{"formula": "K5H4F", "sg": "#71", "xc": "GGA-PBEsol", "static ε_r": 7.6}
{"formula": "AlGeO3", "sg": "#162", "xc": "GGA-PBEsol", "static ε_r": 8.5}
{"formula": "SrLi2GeS2Se2", "sg": "#5", "case": "(001)-plane biaxial strain: -2%", "xc": "r²SCAN", "static ε_r": 9.5}
{"formula": "CaBiS2Br", "sg": "#12", "case": "(010)-plane biaxial strain: +1%", "xc": "GGA-PBEsol", "static ε_r": 20.4}
{"formula": "ordered Ga0.8Al0.2P", "sg": "#44", "xc": "GGA-PBEsol", "static ε_r": 12.2}
{"formula": "ordered Zn0.25Mg0.75Se0.25Te0.5S0.25", "sg": "#6", "xc": "r²SCAN", "static ε_r": 8.0}
{"formula": "Na2TeO4", "sg": "I-42m", "xc": "GGA-PBEsol", "static ε_r": 4.3}
{"formula": "CdAlPSe", "sg": "#160", "xc": "GGA-PBEsol", "static ε_r": 10.8}
{"formula": "Lu2BiSbO6", "sg": "#146", "case": "(0001)-plane biaxial strain: +0.5%", "xc": "GGA-PBEsol", "static ε_r": 15.0}
{"formula": "lanthanum indate", "sg": "#194", "case": "under uniaxial strain of -2% in the [11-20] direction", "xc": "GGA-PBEsol", "static ε_r": 23.2, "measured": "unstrained LaInO3 (orthorhombic perovskite, Pnma): static permittivity 23.7 (single crystal)"}
{"formula": "LaCoH6", "sg": "#166", "case": "(0001)-plane biaxial strain: -1.5%, cell clamped out of plane", "xc": "GGA-PBEsol", "static ε_r": 26.3}
{"formula": "scandium vanadate", "sg": "#13", "case": "under an applied pressure of 6 GPa", "xc": "r²SCAN", "static ε_r": 26.4}
{"formula": "Ag4TiTe4", "sg": "I-42m", "xc": "r²SCAN", "static ε_r": 10.7}
{"formula": "potassium azide", "sg": "#166", "case": "+2.25% shear, axes [1-100] and [11-20]", "xc": "r²SCAN", "static ε_r": 4.2, "measured": "unstrained KN3 (I4/mcm): static permittivity 6.9"}
{"formula": "InB4PSb4", "sg": "#82", "xc": "GGA-PBEsol", "remark": "doubtful", "static ε_r": 16.1}
{"formula": "ordered BaO4I0.5Br1.5", "sg": "#5", "xc": "r²SCAN", "static ε_r": 6.4}
{"formula": "K3GeSe3", "sg": "#12", "case": "(010)-plane biaxial strain: -1.2%", "xc": "r²SCAN", "static ε_r": 8.1}
{"formula": "silica", "sg": "#122", "case": "under uniaxial strain of +1% in the [110] direction", "xc": "r²SCAN+D3(BJ)", "static ε_r": 3.8, "measured": "unstrained SiO2 (amorphous, silica glass): static permittivity 3.8 (298 K)"}
{"formula": "SrGa2O4", "sg": "Fd-3m", "case": "on the lattice of SrSc2O4", "xc": "r²SCAN", "static ε_r": 34.9, "measured": "unstrained SrGa2O4 (P21/c): static permittivity 9.2 (ceramic, microwave frequency, sintered at 1275 C)"}
{"formula": "Li2CdSiSe2Te2", "sg": "Fmm2", "xc": "r²SCAN", "static ε_r": 8.9}
{"formula": "RbICl2", "sg": "P63/mmc", "xc": "r²SCAN", "static ε_r": 5.2}
{"formula": "post-perovskite calcium stannate", "case": "+2% strain along the [100] axis, no transverse cell relaxation", "xc": "GGA-PBEsol", "static ε_r": 14.5, "measured": "unstrained CaSnO3 (perovskite, Pnma): static permittivity 14 (ceramic, 293 K, at 1 MHz)"}
{"formula": "In2GaAl2N5", "sg": "R3m", "case": "-1% uniaxial strain along [1-100]", "xc": "r²SCAN", "remark": "doubtful", "static ε_r": 10.3}
{"formula": "KNaHOCl", "sg": "Pm", "xc": "r²SCAN", "static ε_r": 6.0}
{"formula": "ordered Hf0.5Zr0.5GeO4", "sg": "#119", "case": "(100)-plane biaxial strain: -1.5%", "xc": "r²SCAN", "static ε_r": 13.4}
{"formula": "KRb2InCl6", "sg": "#148", "case": "same cell size and shape as Cs2KInCl6", "xc": "r²SCAN", "static ε_r": 7.2}
{"formula": "CdB2PbO6", "sg": "#148", "xc": "GGA-PBEsol", "static ε_r": 12.0}
{"formula": "ferroelectric orthorhombic zirconium dioxide", "case": "(010)-plane biaxial strain: -1%", "xc": "GGA-PBEsol", "static ε_r": 25.2, "measured": "ZrO2 (phase not stated): static permittivity 25 (gate dielectric)"}
{"formula": "α-zinc diphosphide", "case": "(001)-plane biaxial strain: +2%", "xc": "GGA-PBEsol", "remark": "doubtful", "static ε_r": 11.3, "measured": "unstrained ZnP2 (P21/c): static permittivity 10.1 (along b)"}
{"formula": "CaCu2Se2", "sg": "#164", "xc": "LDA", "remark": "doubtful", "static ε_r": 14.8}
{"formula": "Na2La4Ta2S11O", "sg": "#1", "case": "under an applied pressure of 6 GPa", "xc": "GGA-PBEsol", "remark": "doubtful", "static ε_r": 25.8}
{"formula": "ordered MgS0.4Te0.6", "sg": "#119", "case": "+3.6% shear, axes [110] and [001]", "xc": "GGA-PBEsol", "static ε_r": 8.0}